formula	space group	system	experimental value	functional	V/N [Å^3/atom]
Pb3CrS5	P63/mcm	-	-	r2SCAN meta-GGA	21.9
RbGe3As3	Pnma	-	-	r2SCAN meta-GGA	27.7
BaZnO2	P3121	-	volume 16.84 Å³/atom (diffraction)	r2SCAN meta-GGA	16.8
K2MgSiSe4	I-42m	-	-	HSEsol	25.8
Lu2BeSi	P21/m	no spin	-	r2SCAN meta-GGA	19.6
LiMgSbO4	P4122	-	-	r²SCAN+rVV10	11.2
AlZr4N3	Pm-3m	-	-	r2SCAN meta-GGA	14.1
CoRh2	Immm	-	-	r2SCAN meta-GGA	13.2
Co7Pd	P-6m2	-	-	r2SCAN meta-GGA	11.3
clinopyroxene CaCoSi2O6	-	-	volume 11.09 Å³/atom (diffraction)	r²SCAN+U	11.1
LiGe3SbTe5	R3m	-	-	r2SCAN meta-GGA	28.1
CaCo2Ge2	I4/mmm	-	-	r2SCAN meta-GGA	16.0